| crystal | space group | system | theory | remark | result | experiment |
|---|---|---|---|---|---|---|
| L12 InAg₃ | - | - | PBE | - | transverse speed of sound in a polycrystal 1.480 km/s; elastic Debye temperature 186.3 K | - |
| tetragonal MoHfS₅ | No. 107 | at a pressure of 3 GPa | PBE | - | volume 32.8 Å³ per atom | - |
| orthorhombic MnNbB₄ | No. 47 | - | PBEsol | - | theoretical band gap 0.00 eV | - |
| rhombohedral HfTiCN | No. 166 | [11-20] axis strained uniaxially by +2% | PET-OMAD-S (machine-learned potential) | - | energy relative to the unstrained cell 4.983 meV/atom; uniaxial stress, positive in tension 7.449 GPa | - |
| orthorhombic Ti₂LaNaO₆ | No. 38 | (010)-plane biaxial strain: +2.4% | PBEsol | - | electron effective mass 0.83 electron masses | - |
| monoclinic ordered AlP₀.₂₅As₀.₂₅Sb₀.₅ | No. 8 | - | PBEsol | - | density 3.766 g/cm³; mean distance to the nearest neighbour 2.477 Å; lattice constant a 13.73 Å; lattice constant b 4.151 Å; lattice constant c 7.191 Å; β of the conventional cell 100.1 ° | - |
| ZrSSe | - | two-dimensional crystal, strained -1.5% along both in-plane axes | r2SCAN | - | mean distance to the nearest neighbour 2.600 Å; height between the outermost atoms 3.044 Å; shortest distance from Zr to its first shell of neighbours 2.555 Å; longest distance from Zr to its first shell of neighbours 2.689 Å | - |
| rhombohedral ZrCdO₃ | No. 161 | - | SevenNet-0+D3(BJ) (machine-learned potential) | - | shear modulus (Hill average) 60.59 GPa; Young's modulus (Hill average) 161.6 GPa; elastic constant C11 266.0 GPa; elastic constant C12 145.0 GPa; elastic constant C13 116.8 GPa; elastic constant C33 195.4 GPa | - |
| WMoSe4 | P-3m1 | at 1.5 GPa | LDA | - | volume 19.3 Å³ per atom | - |
| tetragonal CaCs₂H₂Cl₂ | No. 123 | - | PBE+D3(BJ) | without LO-TO splitting | highest zone-center phonon 829 cm⁻¹ | - |
| InTe | - | two-dimensional crystal | PET-OMAD-S (machine-learned potential) | - | lowest optical phonon at the zone centre (negative if imaginary) 29.90 cm⁻¹ | - |
| orthorhombic SnCu₂Ag | No. 31 | (001)-plane biaxial strain: +0.5% | PBEsol | - | theoretical band gap 0.00 eV | - |
| GeS | - | two-dimensional crystal | HSE06@PBE | - | theoretical band gap 2.42 eV | - |
| chalcopyrite AlCuS₂ | - | - | WC | doubtful: it includes the strain energy of another functional's geometry | formation energy -0.84 eV per atom | - |
| cubic FeNi | No. 221 | - | PBEsol | - | magnetic moment 1.75 μB per atom | Fe0.5Ni0.5 (alloy, Fm-3m): saturation moment per atom = 1.65 μB (magnetisation) |
| cubic Co₄WTa | No. 216 | - | PET-OMat-S (machine-learned potential) | - | volume 12.3 Å³ per atom | - |